First-principles data

tetragonal cadmium beryllium sulfide (Cd3BeS4) in No. 121 | r2SCAN | static permittivity 9.1
monoclinic lithium indium tin selenide (LiInSn2Se6) in No. 9 | HSEsol | static permittivity 9.2
hedenbergite (FeCaSi2O6) | r²SCAN+U, with HSE06's ε∞ | static permittivity 9.1 [expt.: static permittivity 9 (hedenbergite)]
K2NiF4-type SnBa2O4 | r²SCANh | static permittivity 16.8
Li4NiFe3(PO4)4 in Pm | r²SCAN+U, with HSE06's ε∞ | static permittivity 8.0
rhombohedral copper scandium sulfide (Cu3ScS3) in No. 148 | r2SCAN | static permittivity 19.7
Ag3Se4Cl in R3m | HSEsol | static permittivity 8.7
orthorhombic magnesium cadmium selenide (MgCd2Se3) in No. 44 | r2SCAN | static permittivity 8.7
tetragonal ZrSiO4 in No. 141 | HSE06 | static permittivity 12.1 [expt.: static permittivity 12 (zircon, ceramic, approximate value)]
ilmenite TiCdO3 | r²SCANh | static permittivity 19.9 [expt.: static permittivity 20 (powder, along c, infrared reflectance)]
tetragonal Ca2Ge7O16 in No. 117 | r²SCANh | static permittivity 9.2
BaSi2-type SrGe2 | r2SCAN | static permittivity 20.6